Computed values

At the rSCAN level, Ga4PAs3 in P-43m shows a volume per atom of 22.3 Å3/atom.

According to DFT (LDA), trigonal HgZn5STe5 in P3m1 has a volume per atom of 26.5 Å3/atom.

At the DFT-PBE level, SnSi4C5 in P3m1 (+1% biaxial strain in the (11-20) plane) shows a volume per atom of 11.8 Å3/atom.

At the DFT-PBEsol level, tetragonal Ce3HfO8 in P4/mmm shows a volume per atom of 12.4 Å3/atom.

According to WC, rhombohedral CsGeCl3 ((0001)-plane biaxial strain: -1.5%) has a volume per atom of 28.5 Å3/atom.

At the PBE+D2 level, hexagonal ordered NiAs0.5Sb0.5 in P-6m2 (under 4 GPa pressure) shows a volume per atom of 15.2 Å3/atom.

According to DFT-PBEsol, ScYAl2O6 in I-42m has a volume per atom of 9.6 Å3/atom.

At the MACE-MPA-0 (machine-learned potential) level, trigonal ordered In0.5Al0.5As in P-3m1 shows a volume per atom of 21.3 Å3/atom.

At the DFT-PBE level, tetragonal Be12Ta in I4/mmm shows a volume per atom of 8.6 Å3/atom.

According to DFT (r2SCAN), Re2AuGa in P4/mmm has a volume per atom of 14.9 Å3/atom.

At the PBE+D3(BJ) level, monoclinic Cs3BrI2 in C2/m (under 3 GPa pressure) shows a volume per atom of 39.3 Å3/atom.

At the AM05 level, trigonal kalsilite (KAlSiO4) ((0001)-plane biaxial strain: -3%) shows a volume per atom of 13.9 Å3/atom. In experiments on unstrained KAlSiO4 (P31c), the volume is 14.32 Å³/atom (diffraction).